First-principles data

GGA-PBEsol gives SnMn₃Sc₈N₂ (Amm2) an energy of formation of -0.41 eV/atom. PET-OMat-S (machine-learned potential) gives MoNi₂Ge₂Si₄ (C222) a lowest optical phonon at the zone centre (negative if imaginary) of -67.31 cm⁻¹. DFT-LDA predicts that CH3N3O2Se (P-1) has a calculated band gap of 3.39 eV. GGA-PBEsol predicts that Al₃Ga₄N₂As₅ (Imm2) has a volume of 18.8 Å³/atom. HSE06 hybrid DFT predicts that AgBC₄N₄ (P-43m) (at 6 GPa) has a lattice constant a of 5.551 Å, a density of 2.162 g/cm³, a mean distance to the nearest neighbour of 1.281 Å, a shortest distance from B to its first shell of neighbours of 1.546 Å, a longest distance from B to its first shell of neighbours of 1.546 Å and a change in volume of -11.54 %. Measurements on AgBC4N4 (P-43m) at ambient pressure find a = 5.732 Å (single crystal, single-crystal X-ray diffraction). Measurements on AgBC4N4 (cubic, P-43m) at ambient pressure find a density of 1.964 g/cm³ (X-ray density). r²SCAN+D3(BJ) gives HfZr2TiTe8 (P2/m) (at 2 GPa) a longest distance from Hf to its first shell of neighbours of 2.846 Å and a change in volume of -5.803 %. SOGGA11 gives AlNiCoNb (F-43m) (-1.5% biaxial strain in the (001) plane) a net moment of 0.20 μB/atom. DFT-LDA predicts that VAu₃NaTe₄ (P-43m) (remark: doubtful: it includes the strain energy of another functional's geometry) has an energy of formation of -0.15 eV/atom. BEEF-vdW gives TiGe₃S₄Se₄ (P3m1) (at 1 GPa) a density of states within about 0.4 eV of the Fermi level of 0.257 states/eV per atom. r2SCAN meta-GGA gives MoPd5Si4 (P4/mmm) an elastic constant C33 of 223.9 GPa, an elastic constant C44 of 39.76 GPa, a Poisson's ratio (Hill average) of 0.407, a longitudinal speed of sound in a polycrystal of 5.202 km/s, a transverse speed of sound in a polycrystal of 2.056 km/s and an elastic Debye temperature of 287.2 K. DFT-LDA gives tetragonal YSi₂ a density of states within about 0.2 eV of the Fermi level of 0.393 states/eV per atom. SevenNet-l3i5 (machine-learned potential) predicts that Ga₄Ba₃Si₂ (C2/m) has a bulk modulus of 40 GPa. HSE06 hybrid DFT predicts that Sn₂CdNiU₂ (P-6m2) has a net moment of 0.94 μB/atom. DFT-LDA gives ordered In₀.₅Ga₀.₅P₀.₇₅As₀.₂₅ (P3m1) (remark: doubtful: it includes the strain energy of another functional's geometry) an energy of formation of -0.24 eV/atom. r2SCAN meta-GGA predicts that Co₂LiSbSe₄ (I-42m) has a density of states within about 0.2 eV of the Fermi level of 0.824 states/eV per atom. HSE06+D3(BJ) gives C₂₆H₈Cl₂F₁₄N₂O₄ (P-1) a mean electron mass of 2.85 m_e. r²SCAN+SOC gives Cu₅Ir (R32) a density of states within about 0.2 eV of the Fermi level of 0.480 states/eV per atom. GGA-PBEsol predicts that Rb2SiH6 (Fm-3m) (-3% biaxial strain in the (111) plane, other dimensions held) (remark: doubtful: two programs disagree under PBEsol) has a hole mass (harmonic mean over directions) of 1.129 m_e. AM05 predicts that ZnCaSeTe (R3m) has a calculated band gap of 0.39 eV. GGA-PBEsol predicts that AgSnTlS3 (Cmcm) (+1.6% biaxial strain in the (001) plane, other dimensions held) has an energy relative to the unstrained cell of 1.847 meV/atom and a mean in-plane stress, positive in tension of 0.997 GPa. GFN1-xTB (tight binding) predicts that NaCl-type InAs (at 1 GPa) has a volume of 19.3 Å³/atom. Experimentally, InAs (F-43m) at ambient pressure has a volume of 27.79 Å³/atom (diffraction). PET-OMat-S (machine-learned potential) predicts that ZnMg4SeTe4 (Imm2) has a lowest optical phonon at the zone centre (negative if imaginary) of 35.57 cm⁻¹. HSE06 hybrid DFT gives ordered In₀.₆₂₅Ga₀.₃₇₅P₀.₅As₀.₅ (Cm) (+1% biaxial strain in the (010) plane) a lattice constant a of 13.73 Å, a lattice constant b of 8.143 Å, a lattice constant c of 9.968 Å, a density of 4.959 g/cm³, a mean distance to the nearest neighbour of 2.482 Å and a shortest distance from Ga to its first shell of neighbours of 2.397 Å. DFT-LDA predicts that ordered Mg₀.₂₅Cd₀.₇₅Se₀.₂₅Te₀.₇₅ (P3m1) (-3.6% biaxial strain in the (0001) plane, other dimensions held) has an energy relative to the unstrained cell of 32.50 meV/atom and a mean in-plane stress, positive in tension of -4.429 GPa. r2SCAN meta-GGA gives Au2GaPb2 (Cmc21) (-2.25% uniaxial strain along [100]) a density of states within about 0.2 eV of the Fermi level of 0.280 states/eV per atom, an energy relative to the unstrained cell of 2.122 meV/atom and a uniaxial stress, positive in tension of -1.034 GPa. HSE06+D3 predicts that CS₁₄ (R-3m) has a calculated band gap of 3.63 eV. GGA-PBEsol predicts that V₂NbAs (Cmcm) has an energy of formation of -0.43 eV/atom. HSE06+D3(BJ) gives ZrSi₃S₈ (P-3m1) a calculated band gap of 1.10 eV. mBEEF gives LuNiGa5 (P4/mmm) a density of states within about 0.2 eV of the Fermi level of 0.357 states/eV per atom. r2SCAN meta-GGA predicts that RhCo2Ni (Pmm2) (+1.5% biaxial strain in the (001) plane) has a net moment of 1.35 μB/atom. PET-OMat-S (machine-learned potential) predicts that ordered CsMg₀.₅Cd₀.₅P (P-4m2) has a volume of 30.5 Å³/atom. rVV10 gives Mn2Fe3Al4 (P-3m1) (at 12 GPa) a calculated band gap of 0.00 eV.